{"formula": "tetragonal SrTiO3", "sg": "P4/mbm, No. 127", "measured": "SrTiO3 (Pm-3m): volume = 11.85 Å³/atom (diffraction)", "xc": "DFT-PBE", "V/N [Å³ per atom]": 12}
{"formula": "orthorhombic MnFe2Pd4Pt5", "sg": "Pmm2, No. 25", "xc": "LDA (VWN)", "computed band-gap energy [eV]": 0.0}
{"formula": "trigonal MgSnN2", "sg": "P3m1, No. 156", "case": "under 20 GPa", "xc": "DFT-PBEsol", "volumetric change [%]": -11.72}
{"formula": "cubic perovskite CsPbBr3", "case": "+0.8% axial strain in the [111] direction", "measured": "unstrained CsPbBr3 (Pnma): hole mass = 0.24 m_e (single crystal, angle-resolved photoelectron spectroscopy)", "xc": "DFT-r2SCAN", "hole eff. mass (directional harmonic avg.) [m0]": 0.179, "E_strained − E_unstrained [meV/atom]": 0.094, "uniaxial stress σ (positive in tension) [GPa]": 0.106}
{"formula": "trigonal Pb4HgSnS6", "sg": "P-3m1, No. 164", "xc": "DFT-PBE", "V/N [Å³ per atom]": 26}
{"formula": "orthorhombic ScPb2TaO6", "sg": "Amm2, No. 38", "xc": "HSE03", "computed band-gap energy [eV]": 3.7}
{"formula": "tetragonal LaLuAl2O6", "sg": "I-42m, No. 121", "xc": "DFT (LDA)", "V/N [Å³ per atom]": 10}
{"formula": "monoclinic MnZnS2", "sg": "Cm, No. 8", "xc": "DFT (LDA)", "magnetization M [μB per atom]": 0.0}